Calculated properties

We ran r2SCAN on Li4GeO4 (Pc) and found that its volume is 8.3 Å³/atom. In the lab, Li4GeO4 (Cmcm) shows a volume of 9.60 Å³/atom (diffraction).

We ran PBE on strontium copper tungstate (I4/m) and found that its volume is 12.8 Å³/atom. Measurements on Sr2CuWO6 (I4/m) find a volume of 12.32 Å³/atom (diffraction).

We ran PBE on LiCrVF6 (P-31c) and found that its volume is 11.2 Å³/atom.

We ran r2SCAN on Au2InGa2 (P63/mmc) and found that its volume is 20.1 Å³/atom.

We ran r2SCAN+U on β-manganese(IV) oxide (P42/mnm) and found that its volume is 9.2 Å³/atom. Experiment gives it a volume of 9.25 Å³/atom (diffraction).

We ran r2SCAN+U on TaMnO3F (Pc) and found that its volume is 12.1 Å³/atom.

When PbPtK (P213) is calculated with r2SCAN, the volume is 32.6 Å³/atom.

We ran r2SCAN on Mg5Ag (P-62m) (no spin) and found that its volume is 20.6 Å³/atom.

We ran HSE06 on Mn3KO4 (I-4) and found that its volume is 13.6 Å³/atom.

We ran r2SCAN on CoTiB (Pmma) (no spin) and found that its volume is 10.1 Å³/atom.

When cesium hexachlorotantalate(V) (F-43m) is calculated with rev-vdW-DF2, the volume is 32.7 Å³/atom.

We ran r2SCAN+rVV10 on Ca3LaSb3 (R3c) and found that its volume is 31.0 Å³/atom.